First-principles data

* tetragonal Ga2NP (P-4m2): DFT-HSE06 lowest Γ-point phonon frequency excluding acoustic modes (imaginary reported as negative) 91.61 cm⁻¹
* trigonal MgLuCuP2 (P3m1): DFT-HSE06 calculated direct band gap 2.050 eV, hole effective mass (harmonic mean over directions) 0.236 m_0
* trigonal MgCd7SSe7 (P3m1): DFT-PBEsol volume per atom 27.4 Å3/atom
* rhombohedral FrBe2BO3F2 (R32), (0001) in-plane biaxial strain of +2%: DFT-PBEsol strain energy Es 7.275 meV atom⁻¹, mean in-plane stress (negative in compression) 4.087 GPa
* HfVTa4Nb4 (P-1): DFT-PBEsol near-Fermi-level density of states (DOS, window half-width ≈ 0.4 eV) 1.400 states/eV per atom, VRH shear modulus G 48.58 GPa, Hill-averaged Young's modulus 133.8 GPa, highest zone-center phonon frequency of the computed cell 188.4 cm⁻¹, E_mix (ref. VTa2Nb2 and HfTa2Nb2, both C2/m) 1.273 meV atom⁻¹, Poisson's ratio (Voigt–Reuss–Hill average) 0.378
* rhombohedral CsRhSe2 (R3m): PET-OMAD-S (machine-learned potential) bulk modulus B0 58 GPa
* monoclinic Ga2Al2Te3S3 (Cm): MACE-MPA-0+D3(BJ) (machine-learned potential) bulk modulus B0 33 GPa
* γ′-TiCo3, (111) in-plane biaxial strain of -1.2%: DFT-r2SCAN (remark: doubtful) volume per atom 11.3 Å3/atom; vs observed: unstrained TiCo3 (Pm-3m): volume 11.80 Å³/atom (diffraction)
* tetragonal RhPt2Sn (P4/mmm): DFT-PBEsol lowest Γ-point phonon frequency excluding acoustic modes (imaginary reported as negative) 100.8 cm⁻¹
* orthorhombic CoMn3B2 (Fmm2): MACE-MPA-0 (machine-learned potential) lowest Γ-point phonon frequency excluding acoustic modes (imaginary reported as negative) 165.2 cm⁻¹
* trigonal Mg2Zn2S3Se (P3m1): DFT-HSE06 volumetric mass density 3.319 g/cc, average nearest-neighbor distance 2.391 Å, cell parameter a 3.980 Å, lattice parameter c 12.93 Å, average distance from the Zn site to its 4 nearest neighbors 2.412 Å
* cubic perovskite CsHgF3, (111) in-plane biaxial strain of -1.2%: PBEsol+D3(BJ) (remark: doubtful) hole effective mass (harmonic mean over directions) 0.761 m_0